Bi2SeTe2, 2D slab
functional: PBE0@PBE
electron affinity: 4.08 eV

HfTi2Ni2Si3 (Pm), ε_biax = +3% in the (001) plane
functional: PET-OMat-S (machine-learned potential)
strain energy per atom: 11.20 meV atom⁻¹
average in-plane normal stress (+ tensile, − compressive): 3.830 GPa

YNbO4 (P2/c), ε_biax = +1% in the (010) plane
functional: SevenNet-l3i5 (machine-learned potential)
strain energy per atom: 2.237 meV atom⁻¹
average in-plane normal stress (+ tensile, − compressive): 2.783 GPa

SnWO5 (Pmn21)
functional: PBE
longest Sn–X distance (X = first-shell neighbor): 2.128 angstrom

As2OTe2 (P4/nmm), at 2 GPa
functional: PBE+D3(BJ)
remark: doubtful
density of states within about 0.2 eV of the Fermi energy: 0.142 states/eV per atom

KLaCrO4 (Cmmm), ferromagnetic
functional: PBE
density of states within about 0.4 eV of the Fermi energy: 0.365 states/eV per atom
electron spin polarization in an energy window around EF: 99.06 %
largest single-site spin moment (m_max): 2.253 Bohr magnetons

SnSi3CGe3 (Pmm2), -2.4% biaxial strain in the (001) plane
functional: GFN1-xTB (tight binding)
density of states within about 0.2 eV of the Fermi energy: 0.128 states/eV per atom
strain energy per atom: 10.13 meV atom⁻¹
average in-plane normal stress (+ tensile, − compressive): -3.388 GPa

NbWSSe3 (P3m1), ε_biax = +2% in the (0001) plane
functional: PBE+D3(BJ)
volume: 20.5 Å^3/atom

Mn4InAlB4 (Cmmm)
functional: LAK
remark: doubtful: it includes the strain energy of another functional's geometry
E_form: -0.11 eV/atom

K2MoCl6 (Fm-3m)
functional: PBEsol
density of states within about 0.2 eV of the Fermi energy: 0.551 states/eV per atom
electron spin polarization in an energy window around EF: 100 %

GaN, at p = 1.5 GPa
functional: GW (G₀W₀@PBE)
computed minimum direct band gap: 2.521 eV
measured: GaN (wurtzite, P63mc) at ambient pressure: band gap = 3.42 eV

Ba2CrOF6 (Cc)
functional: r2SCAN
net spin moment: 0.20 μB per atom

W3MoSe8, sheet
functional: GFN1-xTB (tight binding)
computed minimum direct band gap: 1.831 eV

In2AlSbAs2 (Imm2)
functional: PET-MAD-S 1.6 (machine-learned potential)
Hill-averaged shear modulus GH: 25.82 GPa
polycrystalline Young's modulus (Hill): 66.83 GPa

HfTiCSi (R3m), +1.5% biaxial strain in the (0001) plane
functional: SCAN
density of states within about 0.2 eV of the Fermi energy: 0.412 states/eV per atom
average vF: 4.920 10⁵ m/s

Hf3Nb2Cr3N8 (Pm), ε_biax = +3% in the (100) plane
functional: PBEsol
net spin moment: 0.42 μB per atom

Cs2LiSbI6 (Fm-3m), ε_biax = +0.75% in the (001) plane
functional: PBE+D4
effective mass of electrons: 0.33 m_e

MgSiTa2O8 (P2)
functional: MACE-MPA-0 (machine-learned potential)
bulk modulus K: 186 GPa

AlB2-type ZrB2, +3.6% uniaxial strain parallel to [11-20]
functional: r2SCAN
computed band-gap energy: 0.00 eV

hcp Al (P63/mmc), +1% biaxial strain in the (0001) plane
functional: PET-OMat-S (machine-learned potential)
lowest optical phonon frequency at Γ (imaginary shown as negative): 105.0 cm^-1

Sr2TiNbO6 (P4/mmm)
functional: PBE
density of states within about 0.2 eV of the Fermi energy: 0.213 states/eV per atom

HfSiC2 (P3m1)
functional: PBE
effective mass of electrons: 0.60 m_e

matlockite-type SrFCl (P4/nmm), +1.2% biaxial strain in the (001) plane
functional: PBEsol
remark: doubtful
reciprocal of the direction-averaged inverse hole effective mass: 1.461 m_e

MoSi2C3 (P3m1)
functional: PBEsol
density of states within about 0.4 eV of the Fermi energy: 0.338 states/eV per atom

Hf4NbC5 (I4/mmm)
functional: MS2
remark: doubtful: it includes the strain energy of another functional's geometry
E_form: -0.92 eV/atom

cubic CaTiO3 (Pm-3m)
functional: PET-OMat-S (machine-learned potential)
polycrystalline P-wave velocity: 8.957 km s⁻¹
transverse elastic wave velocity in the polycrystal: 5.133 km s⁻¹
θD from the mean sound velocity: 746.6 K
measured: CaTiO3 (Pnma): Debye temperature = 750 K (calorimetric, from low-temperature heat capacity); CaTiO3 (perovskite, Pnma): longitudinal speed of sound = 8.84 km/s (isotropic aggregate), transverse speed of sound = 5.07 km/s (isotropic aggregate value)

cubic SrTiO3 (Pm-3m), +2% biaxial strain in the (001) plane
functional: GW (G₀W₀@PBE)
computed band-gap energy: 3.05 eV
measured: unstrained SrTiO3 (Pm-3m): band gap = 3.2 eV (powder, photoelectrochemical photocurrent spectrum)

Na (Im-3m)
functional: PBEsol+SOC
density of states within about 0.2 eV of the Fermi energy: 0.448 states/eV per atom
average vF: 10.92 10⁵ m/s

GaAl2As3 (P3m1), -1.6% uniaxial strain parallel to [1-100]
functional: PBEsol
remark: doubtful
static relative permittivity: 12.8

LiAgGeS3 (P21), ε_biax = +2% in the (001) plane
functional: HSE03
computed band-gap energy: 2.20 eV

inverse perovskite Ti3AlN
functional: WC
E_form: -1.05 eV/atom

NdMo6Te8 (R-3)
functional: PBEsol
E_form: -0.42 eV/atom